Na2BeH4 [Pnma, orthorhombic] by DFT-r2SCAN => zz component of the Be electric-field-gradient tensor in its principal axis system -0.082 ×10²¹ V/m², Be-site field-gradient asymmetry parameter 0.74, Be quadrupolar coupling magnitude 0.105 MHz, highest Be NQR frequency 0.057 MHz
Na5GdMo4O16 [I41/a, tetragonal] by DFT-r2SCAN => zz component of the Gd electric-field-gradient tensor in its principal axis system -4.10 ×10²¹ V/m², Gd-site field-gradient asymmetry parameter 0.00, Gd quadrupolar coupling magnitude 126 MHz, highest Gd NQR frequency 63.0 MHz, zz component of the Mo electric-field-gradient tensor in its principal axis system -6.60 ×10²¹ V/m², Mo-site field-gradient asymmetry parameter 0.20
BaGaON [Pca21] by DFT-r2SCAN => zz component of the Ba electric-field-gradient tensor in its principal axis system -12.1 ×10²¹ V/m², Ba-site field-gradient asymmetry parameter 0.68, Ba quadrupolar coupling magnitude 68.8 MHz, highest Ba NQR frequency 37.0 MHz, zz component of the Ga electric-field-gradient tensor in its principal axis system 5.17 ×10²¹ V/m², Ga-site field-gradient asymmetry parameter 0.94
K2Ni3Te4 [Fmmm, orthorhombic] by r²SCAN+rVV10 => zz component of the K electric-field-gradient tensor in its principal axis system 1.29 ×10²¹ V/m², K-site field-gradient asymmetry parameter 0.15, K quadrupolar coupling magnitude 1.89 MHz, highest K NQR frequency 0.946 MHz, zz component of the Te electric-field-gradient tensor in its principal axis system -4.53 ×10²¹ V/m², Te-site field-gradient asymmetry parameter 0.18
MgCoP2O7 [P21/c, monoclinic] by r²SCAN+U => zz component of the Mg electric-field-gradient tensor in its principal axis system 2.37 ×10²¹ V/m², Mg-site field-gradient asymmetry parameter 0.09, Mg quadrupolar coupling magnitude 11.4 MHz, highest Mg NQR frequency 3.42 MHz, zz component of the Co electric-field-gradient tensor in its principal axis system 8.70 ×10²¹ V/m², Co-site field-gradient asymmetry parameter 0.57
wurtzite BeO by DFT-r2SCAN => zz component of the Be electric-field-gradient tensor in its principal axis system 0.03 ×10²¹ V/m², Be-site field-gradient asymmetry parameter 0.00, Be quadrupolar coupling magnitude 0.038 MHz, highest Be NQR frequency 0.019 MHz, zz component of the O electric-field-gradient tensor in its principal axis system 0.115 ×10²¹ V/m², O-site field-gradient asymmetry parameter 0.00; vs experimental value: quadrupole coupling = 0.0394 MHz (for Be, for ⁹Be, by nuclear magnetic resonance, on a single crystal)
Ca3MgAg [P21/m, monoclinic] by DFT-r2SCAN => zz component of the Mg electric-field-gradient tensor in its principal axis system -0.32 ×10²¹ V/m², Mg-site field-gradient asymmetry parameter 0.64, Mg quadrupolar coupling magnitude 1.55 MHz, highest Mg NQR frequency 0.434 MHz, zz component of the Ag electric-field-gradient tensor in its principal axis system -6.08 ×10²¹ V/m², Ag-site field-gradient asymmetry parameter 0.16
Y3Pt12Zn [P4/mmm, tetragonal] by DFT-r2SCAN => zz component of the Zn electric-field-gradient tensor in its principal axis system -0.42 ×10²¹ V/m², Zn-site field-gradient asymmetry parameter 0.00, Zn quadrupolar coupling magnitude 1.24 MHz, highest Zn NQR frequency 0.373 MHz